Computed values

Q: What does PBEsol give for an atomically thin sheet of MoO2?
A: The lattice parameter a is 2.795 Å, the mean NN distance is 2.021 Å, the distance between the outermost atomic planes is 2.434 Å, the shortest O–neighbor distance in the first coordination shell is 2.021 Å and the distance from O to its farthest first-shell neighbor is 2.021 Å.

Task: estimate the PBEsol result for an atomically thin sheet of SnO.
Answer: lattice parameter a 3.348 Å, mean NN distance 2.131 Å, distance between the outermost atomic planes 2.676 Å, shortest Sn–neighbor distance in the first coordination shell 2.131 Å and distance from Sn to its farthest first-shell neighbor 2.164 Å

Experimentally, WO3 (Pm-3m) has a = 3.772 Å (powder). Experimentally, WO3 (P21/c) has a density of 7.16 g/cm³.
Q: What does PBEsol give for ReO3-type WO3?
A: The lattice parameter a is 3.795 Å, the density ρ is 7.042 g/cm3, the mean NN distance is 1.898 Å, the shortest O–neighbor distance in the first coordination shell is 1.898 Å and the distance from O to its farthest first-shell neighbor is 1.898 Å.

As measured, HfK2F6 (C2/c) has a = 6.592, b = 11.485, c = 6.91 Å (diffraction, on the paper's own axes). As measured, unstrained HfK2F6 (C2/c) has a density of 4.76 g/cm³.
Task: estimate the PBEsol result for HfK2F6 (space group C2/c, No. 15) ((001)-plane biaxial strain: +1%).
Answer: lattice parameter a 6.582 Å, length of lattice vector b 11.51 Å, c lattice constant 6.798 Å, density ρ 4.779 g/cm3, mean NN distance 2.201 Å and shortest Hf–neighbor distance in the first coordination shell 2.031 Å